{"compound": "AlGaN2(000-1) covered by Ho", "method": "r²SCAN", "interface energy [J/m²]": -2.34}
{"compound": "CuY3GeS7", "space_group": "P63, #173", "system": "negative charge carriers (e⁻)", "method": "HSE06 + spin-orbit coupling", "highest power factor over relaxation time (with a coefficient of at least 100 microvolt per K, 300 K) [×10¹⁰ W/(m K² s)]": 18}
{"compound": "AuPt3Mg4", "space_group": "P4/mmm, #123", "method": "r²SCAN", "field gradient Vzz (Au) [×10²¹ V/m²]": 9.97, "field gradient's asymmetry (Au)": 0.00, "quadrupole coupling size (Au) [MHz]": 132, "highest NQR line (Au) [MHz]": 66.0}
{"compound": "Sb2Te3", "space_group": "C2/m, #12", "system": "hole transport", "method": "HSE06 + spin-orbit coupling", "highest power factor over relaxation time (900 K) [×10¹⁰ W/(m K² s)]": 40}
{"compound": "Pm-3m Sr3BiN(110)/Imma MgB7(011) stack", "method": "r²SCAN+rVV10 with HSE06 band edges", "remark": "this method missed its lab check", "valence offset (film less substrate) [eV]": 0.94}
{"compound": "Pt2NiAl", "space_group": "P4/mmm", "method": "r²SCAN", "field gradient Vzz (Pt) [×10²¹ V/m²]": -15.8, "field gradient's asymmetry (Pt)": 0.61}
{"compound": "Ca2SrPN", "space_group": "P4/mmm, #123", "system": "hole transport", "method": "HSE06 + spin-orbit coupling", "Seebeck coefficient at 600 K (doping 1e+18 per cm³) [μV/K]": 492, "Seebeck coefficient at 600 K (doping 1e+19 per cm³) [μV/K]": 301, "Seebeck coefficient at 600 K (doping 1e+20 per cm³) [μV/K]": 155, "Seebeck coefficient at 600 K (doping 1e+21 per cm³) [μV/K]": 62}
{"compound": "ordered CuGa0.5Al0.5Se2", "space_group": "I-42m, #121", "system": "F_Se defect", "method": "HSE06", "transition level above valence band (+1/0) [eV]": 0.87, "transition level below conduction band (+1/0) [eV]": 0.49, "transition level above valence band (0/-1) [eV]": 0.89, "transition level below conduction band (0/-1) [eV]": 0.48}
{"compound": "NbFe4Cu", "space_group": "F-43m", "method": "r²SCAN", "log moment slope with log volume": 2.02}
{"compound": "NaBC6H3F5", "space_group": "P21, #4", "system": "negative charge carriers (e⁻)", "method": "r²SCAN + spin-orbit coupling", "Seebeck coefficient at 900 K (doping 1e+21 per cm³) [μV/K]": -49}
{"compound": "Ca2PtZn4Ge3", "space_group": "P-4m2", "method": "r²SCAN", "field gradient Vzz (Pt) [×10²¹ V/m²]": -10.5, "field gradient's asymmetry (Pt)": 0.00}
{"compound": "Pd3ZrMg2", "space_group": "P4/mmm, #123", "method": "r²SCAN", "bulk over shear modulus": 3.21}
{"compound": "CdZn3O4", "space_group": "P3m1", "method": "GW (G0W0 from r²SCAN)", "calculated band gap [eV]": 1.96, "experiment": "CdZn3O4 (alloy, P63mc): band gap = 2.46 eV (film, near-band-edge luminescence)"}
{"compound": "SnFe2TlCl8", "space_group": "P1, #1", "method": "HSE06", "calculated least direct gap [eV]": 2.14, "calculated band gap with spin-orbit coupling [eV]": 2.11}
{"compound": "Ir3Sc2Si", "space_group": "R-3m, #166", "method": "r²SCAN", "field gradient Vzz (Ir) [×10²¹ V/m²]": 25.8, "field gradient's asymmetry (Ir)": 0.99}
{"compound": "ZnRbSb", "space_group": "P-6m2, #187", "method": "r²SCAN+rVV10 shifted to the HSE06 gap", "direct absorption at 589 nm [per μm]": 9.2}